DFT results

Crystal	Space group	Case	Theory	Remark	Result	experiment
Zn3TlFeO6	R3m	-	PET-OMat-S (machine-learned potential)	-	volume per atom 12.8 Å3/atom	-
VZnCd2Al3	C2/m	-	hybrid DFT (HSE06)	-	theoretical energy band gap 0.00 eV	-
Ag6Pd	R-3	-	DFT (LDA)	without LO-TO splitting	highest-frequency Γ mode without LO–TO splitting 193 cm⁻¹	-
Sn6Ge5Si	P3m1	-2.4% biaxial strain in the (0001) plane	GFN1-xTB (tight binding)	-	volume per atom 27.6 Å3/atom	-
PtNi	R-3m	collinear AFM, moments changing sign from one (0001) plane to the next	BEEF-vdW	-	density of electronic states g(E) within roughly 0.4 eV on either side of the Fermi level 1.709 states/eV per atom; maximum site-projected spin moment 0.476 μ_B	Ni0.5Pt0.5 (alloy, Fm-3m): ordered moment = 0.28 μB (for Ni, magnetic diffuse neutron scattering)
PtCo2PdNi4	Pmmm	-0.5% [100] uniaxial strain	DFT-PBEsol	-	volume per atom 11.6 Å3/atom	-
Al8N2AsP3Sb2	C2	-	DFT (r2SCAN)	-	avg. 1NN shell distance (Al site) 1.948 angstrom	-
Ir2AgCu4	R3m	-	SevenNet-0 (machine-learned potential)	-	lowest zone-center optical phonon frequency (negative if imaginary) 28.81 cm⁻¹	-
Ni2CuIn2	P-3m1	ε_biax = -1.5% in the (0001) plane	DFT (r2SCAN)	-	density of electronic states g(E) within roughly 0.2 eV on either side of the Fermi level 0.562 states/eV per atom; ΔE vs. the undeformed cell 4.822 meV atom⁻¹; mean biaxial stress (tension positive) -3.213 GPa	-
HfMnRhFe	P4222	-	DFT-PBEsol	-	magnetization M 1.06 μB per atom	-
LuCuAl4Ge2	R-3m	-	N12	-	density of electronic states g(E) within roughly 0.2 eV on either side of the Fermi level 0.169 states/eV per atom	-
Ti2NbVO8	Pmmm	-	hybrid DFT (HSE06)	-	magnetization M 0.16 μB per atom	-